Simulation summary

ScAlCO (P63mc) | GW (G0W0 from r2SCAN) | theoretical bandgap energy: 2.58 eV
beta-CaAlF5 | DFT-HSE06 | theoretical bandgap energy: 9.64 eV
Tb2SnS5 (Pbam) | DFT-HSE06 (remark: 4f levels left out) | theoretical bandgap energy: 0.92 eV
Cs3Na2LaF9 (P-3m1) | DFT-r2SCAN | theoretical bandgap energy: 0.00 eV
ScTiAl (P63/mmc) | DFT-r2SCAN | theoretical bandgap energy: 0.00 eV
ScGa6Al (P4/mmm) | DFT-r2SCAN | theoretical bandgap energy: 0.00 eV
YMgZn (Pnma) | DFT-r2SCAN | theoretical bandgap energy: 0.00 eV
CeNbO4 (I41/a) | DFT-HSE06 | theoretical bandgap energy: 3.25 eV; vs expt.: CeNbO4 (monoclinic fergusonite, C2/c): band gap 3.25 eV (powder, 300 K, diffuse reflectance)